First-principles data

cubic monostrontium ruthenate [Pm-3m] by WC (remark: doubtful) => net magnetic moment μ 0.29 μB per atom; vs measured: SrRuO3 (Pnma): net moment 0.324 μB/atom (roughly, extrapolated to 0 K, by SQUID magnetometry, on a single crystal)
half-Heusler TiPtSn [F-43m] by DFT (PBE) => density ρ 9.958 g/cm³, average nearest-neighbor distance 2.696 angstrom, lattice parameter a 6.225 angstrom, mean bond length between the Sn site and its 4 nearest neighbours 2.696 angstrom; vs measured: a = 6.16 Å (diffraction)
beta-Si3N4 [P63/m], started as P63 by PBE+D2 (remark: doubtful: it includes the strain energy of another functional's geometry) => energy relative to the P31c phase -7.38 meV atom⁻¹
LaCu2Si [R-3m] by DFT (PBEsol) => density of states within about 0.2 eV of the Fermi energy 0.575 states/eV per atom, average Fermi velocity 4.740 10⁵ m/s